Computed values

- Bi6WO12 in R-3: r²SCAN+rVV10 linear thermal expansion coefficient αa at room temperature 6.2 ×10⁻⁶ K⁻¹, αb (300 K) 6.2 ×10⁻⁶ K⁻¹, linear thermal expansion coefficient along the c axis at room temperature 13.1 ×10⁻⁶ K⁻¹
- BeCN2 in I-42d: r2SCAN linear thermal expansion coefficient αa at room temperature 10.4 ×10⁻⁶ K⁻¹, αb (300 K) 10.4 ×10⁻⁶ K⁻¹, linear thermal expansion coefficient along the c axis at room temperature -3.2 ×10⁻⁶ K⁻¹
- kagome CoSn: r2SCAN linear thermal expansion coefficient αa at room temperature 11.4 ×10⁻⁶ K⁻¹, αb (300 K) 11.4 ×10⁻⁶ K⁻¹, linear thermal expansion coefficient along the c axis at room temperature 10.7 ×10⁻⁶ K⁻¹
- Ru2B3 in P63/mmc: r2SCAN linear thermal expansion coefficient αa at room temperature 5.3 ×10⁻⁶ K⁻¹, αb (300 K) 5.3 ×10⁻⁶ K⁻¹, linear thermal expansion coefficient along the c axis at room temperature 4.1 ×10⁻⁶ K⁻¹
- HgCdTe2 in P-4m2: r²SCAN+rVV10 linear thermal expansion coefficient αa at room temperature 3.4 ×10⁻⁶ K⁻¹, αb (300 K) 3.4 ×10⁻⁶ K⁻¹, linear thermal expansion coefficient along the c axis at room temperature 5.1 ×10⁻⁶ K⁻¹
- orthorhombic ZnTa2O6: r2SCAN linear thermal expansion coefficient αa at room temperature 6.0 ×10⁻⁶ K⁻¹, αb (300 K) 4.9 ×10⁻⁶ K⁻¹, linear thermal expansion coefficient along the c axis at room temperature 7.3 ×10⁻⁶ K⁻¹
- rhombohedral Al4C3 in R-3m: r2SCAN linear thermal expansion coefficient αa at room temperature 5.3 ×10⁻⁶ K⁻¹, αb (300 K) 5.3 ×10⁻⁶ K⁻¹, linear thermal expansion coefficient along the c axis at room temperature 6.7 ×10⁻⁶ K⁻¹
- TiCuSi in Pnma: r2SCAN linear thermal expansion coefficient αa at room temperature 9.8 ×10⁻⁶ K⁻¹, αb (300 K) 9.3 ×10⁻⁶ K⁻¹, linear thermal expansion coefficient along the c axis at room temperature 10.4 ×10⁻⁶ K⁻¹
- AlB2-type ZrB2: r2SCAN linear thermal expansion coefficient αa at room temperature 4.6 ×10⁻⁶ K⁻¹, αb (300 K) 4.6 ×10⁻⁶ K⁻¹, linear thermal expansion coefficient along the c axis at room temperature 5.9 ×10⁻⁶ K⁻¹; vs measured: linear thermal expansion coefficient = 6.8 10⁻⁶/K (hexagonal, in the basal plane, 298 to 1273 K), linear thermal expansion coefficient = 5.9 10⁻⁶/K (along c, 300 K, high-temperature X-ray powder diffraction)
- Cu2ZnSnS4 in I-4: r2SCAN linear thermal expansion coefficient αa at room temperature 10.0 ×10⁻⁶ K⁻¹, αb (300 K) 10.0 ×10⁻⁶ K⁻¹, linear thermal expansion coefficient along the c axis at room temperature 9.5 ×10⁻⁶ K⁻¹
- Th2S3-type Ti2O3: r²SCAN+U linear thermal expansion coefficient αa at room temperature 9.7 ×10⁻⁶ K⁻¹, αb (300 K) 13.5 ×10⁻⁶ K⁻¹, linear thermal expansion coefficient along the c axis at room temperature 5.7 ×10⁻⁶ K⁻¹; vs measured: Ti2O3 (R-3c): linear thermal expansion coefficient = 26 10⁻⁶/K (along c, 283 to 333 K)
- rhombohedral perovskite LaNiO3: r²SCAN+U linear thermal expansion coefficient αa at room temperature 5.3 ×10⁻⁶ K⁻¹, αb (300 K) 5.3 ×10⁻⁶ K⁻¹, linear thermal expansion coefficient along the c axis at room temperature 20.0 ×10⁻⁶ K⁻¹; vs measured: linear thermal expansion coefficient = 12.5 10⁻⁶/K (rhombohedral), linear thermal expansion coefficient = 12.3 10⁻⁶/K (298 to 1073 K, oxygen-nonstoichiometric (3-δ), may include chemical expansion)
- ZrGe2 in Cmcm: r2SCAN linear thermal expansion coefficient αa at room temperature 11.6 ×10⁻⁶ K⁻¹, αb (300 K) 7.5 ×10⁻⁶ K⁻¹, linear thermal expansion coefficient along the c axis at room temperature 11.2 ×10⁻⁶ K⁻¹
- brookite TiO2 in Pbca: r2SCAN linear thermal expansion coefficient αa at room temperature 11.5 ×10⁻⁶ K⁻¹, αb (300 K) 3.5 ×10⁻⁶ K⁻¹, linear thermal expansion coefficient along the c axis at room temperature 3.4 ×10⁻⁶ K⁻¹; vs measured: linear thermal expansion coefficient = 11 10⁻⁶/K (brookite, polycrystal)
- Ag2AlBSe4 in I-4: r2SCAN linear thermal expansion coefficient αa at room temperature 18.6 ×10⁻⁶ K⁻¹, αb (300 K) 18.6 ×10⁻⁶ K⁻¹, linear thermal expansion coefficient along the c axis at room temperature -14.2 ×10⁻⁶ K⁻¹
- Sr2Zr7O16 in R-3: r2SCAN linear thermal expansion coefficient αa at room temperature 7.4 ×10⁻⁶ K⁻¹, αb (300 K) 7.4 ×10⁻⁶ K⁻¹, linear thermal expansion coefficient along the c axis at room temperature 7.4 ×10⁻⁶ K⁻¹
- Ti3O in P-31c: r2SCAN linear thermal expansion coefficient αa at room temperature 6.6 ×10⁻⁶ K⁻¹, αb (300 K) 6.6 ×10⁻⁶ K⁻¹, linear thermal expansion coefficient along the c axis at room temperature 8.9 ×10⁻⁶ K⁻¹; vs measured: Ti3O (phase not stated): linear thermal expansion coefficient = 3.3 10⁻⁶/K (293 to 373 K)
- α-TeO2: r2SCAN linear thermal expansion coefficient αa at room temperature 19.4 ×10⁻⁶ K⁻¹, αb (300 K) 19.4 ×10⁻⁶ K⁻¹, linear thermal expansion coefficient along the c axis at room temperature 7.5 ×10⁻⁶ K⁻¹; vs measured: linear thermal expansion coefficient = 5.6 10⁻⁶/K (paratellurite, along c, 298 K), linear thermal expansion coefficient = 4.9 10⁻⁶/K (tetragonal, single crystal, along c)
- Be2Ge2AsP3 in C2: r2SCAN linear thermal expansion coefficient αa at room temperature 5.7 ×10⁻⁶ K⁻¹, αb (300 K) 5.1 ×10⁻⁶ K⁻¹, linear thermal expansion coefficient along the c axis at room temperature 5.2 ×10⁻⁶ K⁻¹
- ordered Ga0.75Al0.25N in Cm: r2SCAN linear thermal expansion coefficient αa at room temperature 3.8 ×10⁻⁶ K⁻¹, αb (300 K) 3.7 ×10⁻⁶ K⁻¹, linear thermal expansion coefficient along the c axis at room temperature 3.8 ×10⁻⁶ K⁻¹
- α-Co in P63/mmc: r2SCAN linear thermal expansion coefficient αa at room temperature 12.4 ×10⁻⁶ K⁻¹, αb (300 K) 12.4 ×10⁻⁶ K⁻¹, linear thermal expansion coefficient along the c axis at room temperature 22.0 ×10⁻⁶ K⁻¹; vs measured: linear thermal expansion coefficient = 12 10⁻⁶/K (hexagonal, in the basal plane, 298 K, measured at 60 C, reduced to room temperature), linear thermal expansion coefficient = 14 10⁻⁶/K (hcp (A3), along c)
- tetragonal Fe3B in I-4: r2SCAN linear thermal expansion coefficient αa at room temperature 10.1 ×10⁻⁶ K⁻¹, αb (300 K) 10.1 ×10⁻⁶ K⁻¹, linear thermal expansion coefficient along the c axis at room temperature 10.0 ×10⁻⁶ K⁻¹
- Ti5Si3 in P63/mcm: r2SCAN linear thermal expansion coefficient αa at room temperature 4.8 ×10⁻⁶ K⁻¹, αb (300 K) 4.8 ×10⁻⁶ K⁻¹, linear thermal expansion coefficient along the c axis at room temperature 13.7 ×10⁻⁶ K⁻¹; vs measured: linear thermal expansion coefficient = 5.98 10⁻⁶/K (polycrystal, in the basal plane, 298 to 873 K, high-temperature X-ray diffraction), linear thermal expansion coefficient = 16.64 10⁻⁶/K (polycrystal, along c, 298 to 873 K, high-temperature X-ray diffraction)
- marcasite-type RuTe2 in Pnnm: r2SCAN linear thermal expansion coefficient αa at room temperature 9.7 ×10⁻⁶ K⁻¹, αb (300 K) 7.7 ×10⁻⁶ K⁻¹, linear thermal expansion coefficient along the c axis at room temperature 5.3 ×10⁻⁶ K⁻¹